First-principles data

Ga3 In1 P4 (space group R3m), biaxially strained by +1.6% in the (11-20) plane
functional: PET-OMAD-S (machine-learned potential)
strain-induced change in total energy: 5.073 meV per atom
average in-plane stress (tensile positive): 2.355 GPa

Ge2 Ta1 (space group P6222)
functional: DFT-r2SCAN
average volume per atom: 16.0 Å3/atom
experiment: volume = 15.79 Å³/atom (diffraction)

ZrSe2 (space group P42/nmc)
functional: DFT (LDA)
remark: doubtful: it includes the strain energy of another functional's geometry
formation energy from the elements: -1.13 eV/atom

ZnV2O6 (space group C2), at 5 GPa
functional: DFT (LDA)
average volume per atom: 10.0 Å3/atom
experiment: ZnV2O6 (C2) at ambient pressure: volume = 11.07 Å³/atom (diffraction)

ZrVWC2 (space group R3m), +2.4% biaxial strain in the (0001) plane
functional: vdW-DF-cx
remark: doubtful: the k-mesh, or the interpolation on it, may be too coarse
mean density of states in a window of roughly ±0.2 eV centred on E_F: 0.313 states/eV per atom

Cd1 Mg4 O6 Zn1 (space group Pm), biaxially strained by -0.5% in the (001) plane
functional: DFT-PBE
m_e*: 0.29 m_e

NiPt3Al6 (space group P3m1)
functional: PET-OMat-S (machine-learned potential)
bulk modulus: 145 GPa

N5 Nb2 Ti2 Zr1 (space group R3m)
functional: PET-MAD-S 1.6 (machine-learned potential)
bulk modulus: 240 GPa

Al1 Ga1 In1 Sb3 (space group P3m1)
functional: PET-MAD-S 1.6 (machine-learned potential)
single-crystal elastic constant C44: 21.12 GPa
ν_VRH: 0.280
theoretical Vickers hardness (H_v, empirical model): 3.623 GPa
longitudinal sound velocity v_l (polycrystalline): 3.913 km s⁻¹
transverse wave speed c_T in a polycrystalline solid: 2.163 km s⁻¹
elastic Debye temperature θ_D: 228.1 K

Pb3MgSnS5 (space group I4mm)
functional: DFT-PBEsol
calculated lowest direct bandgap: 0.382 eV

Ag1 Ga1 O6 Sn2 (space group R3)
functional: DFT-PBEsol
density: 7.167 g/cm3
mean nearest-neighbour distance: 2.043 angstrom
unit cell dimension a: 5.418 angstrom
lattice parameter c: 13.97 angstrom
⟨d_NN⟩ (Ag site, 3-fold coordination): 2.236 angstrom

TiO2(B) (space group C2/m), +3% biaxial strain in the (001) plane, other dimensions held
functional: DFT (LDA)
remark: doubtful
m_e*: 2.46 m_e
experiment: unstrained TiO2 (anatase, I41/amd): electron mass = 1 m_e (smallest effective mass, slightly oxygen-deficient)

Mo1 O2 (space group P-3m1)
functional: rev-vdW-DF2
formation energy from the elements: -1.76 eV/atom
experiment: Mo1 O2 (monoclinic, P21/c): formation enthalpy = -586 kJ/mol (298 K)

C1 N1 V2 (space group P4/mmm), biaxially strained by -2.4% in the (110) plane
functional: PET-OMat-S (machine-learned potential)
average volume per atom: 8.6 Å3/atom

C3 Pb1 Si3 Sn1 (space group P3m1), -1.5% axial strain in the [11-20] direction
functional: rev-vdW-DF2
mean nearest-neighbour distance: 2.062 angstrom
minimum distance from C to its nearest neighbors: 1.904 angstrom
longest center-to-vertex distance in the C coordination polyhedron: 2.202 angstrom

Ag1 Al1 Cu1 Pt1 (space group Pmmm), +1% axial strain in the [010] direction
functional: DFT-r2SCAN
average volume per atom: 14.4 Å3/atom

Cl2 In1 P2 V1 (space group Pm)
functional: rev-vdW-DF2
maximum atom-resolved spin moment: 1.751 μ_B

argutite (GeO2), -3% axial strain in the [001] direction
functional: DFT-PBE
average volume per atom: 9.6 Å3/atom
experiment: unstrained GeO2 (P42/mnm): volume = 9.26 Å³/atom (diffraction)

B4 Co1 Fe3 (space group Pm), -1.5% axial strain in the [010] direction
functional: PET-OMat-S (machine-learned potential)
strain-induced change in total energy: 1.462 meV per atom
σ (uniaxial, tension positive): -4.084 GPa

Ba3 Ge1 Se4 (space group Pm-3m), using the Ba3GeS4 cell parameters
functional: DFT-PBEsol
mean nearest-neighbour distance: 3.096 angstrom
⟨d_NN⟩ (Se site, 6-fold coordination): 3.096 angstrom

Al3 N8 Sc2 Y3 (space group Cm)
functional: DFT-PBEsol
average volume per atom: 11.4 Å3/atom

SnCdGe2N4 (space group Cm)
functional: vdW-DF
calculated bandgap: 0.25 eV

O3 W1 (space group Pm-3m), -2% axial strain in the [001] direction
functional: MACE-MPA-0 (machine-learned potential)
remark: without LO-TO splitting
highest-frequency Γ mode without LO–TO splitting: 659 cm⁻¹

Hf2ZrTiS8 (space group P2/m), +3% uniaxial strain along [010]
functional: PBE+D3(BJ)
unit cell dimension a: 8.286 angstrom
lattice constant b: 3.668 angstrom
lattice parameter c: 8.414 angstrom
density: 4.900 g/cm3
mean nearest-neighbour distance: 2.496 angstrom
minimum distance from Zr to its nearest neighbors: 2.554 angstrom